First-principles data

When CsMnBr3 (P63/mmc) is measured, the ordered moment is 3.3 μB (for Mn, neutron diffraction). According to r2SCAN+SOC, CsMnBr₃ (P6₃/mmc, No. 194) (remark: not the ground state) has a largest local spin magnetic moment μ_spin of 4.504 μ_B and a maximum absolute site-resolved orbital moment m_orb of 0.006 μ_B.
According to DFT-r2SCAN, a Te atom occupying a Sc lattice site in orthorhombic perovskite YScO₃ (sublattice concentration 1/8) (remark: doubtful: the cell may not be fully relaxed) has a largest local spin magnetic moment μ_spin of 0.208 μ_B.
According to DFT-HSE06, a (110)-oriented Sr₂Mn₂SnO₈ surface (C2/m, No. 12) (5.2 Å thick layer) (remark: doubtful: the result may have an error that comes from the set-up or the analysis) has a largest local spin magnetic moment μ_spin of 2.532 μ_B.
According to DFT-r2SCAN, a (010)-oriented Ti₅V₃C₂N₂ surface (Cm, No. 8) (6.8 Å thick layer) (remark: doubtful: differences from other cells or methods may come from unequal k-meshes, smearings or other settings) has a largest local spin magnetic moment μ_spin of 1.002 μ_B.
At the DFT (LDA) level, Cd₉Al₂Zn₁₃O₂₄ (P3, No. 143) (far configuration) shows a largest local spin magnetic moment μ_spin of 0.000 μ_B.
According to DFT-PBEsol, a (010)-oriented CuMnBiSe₃ surface (P2₁/m, No. 11) (7.9 Å thick layer) (remark: not the ground state) has a largest local spin magnetic moment μ_spin of 4.147 μ_B.
At the DFT-PBEsol level, the (10-11) surface of SrMn2F6 (P-31m) (14.0 Å film) (remark: doubtful: the result may have an error that comes from the set-up or the analysis) shows a largest local spin magnetic moment μ_spin of 4.348 μ_B.
At the r2SCAN+rVV10 level, the (11-20) surface of BaMnPtO6 (P312) (10.2 Å film) shows a largest local spin magnetic moment μ_spin of 2.480 μ_B.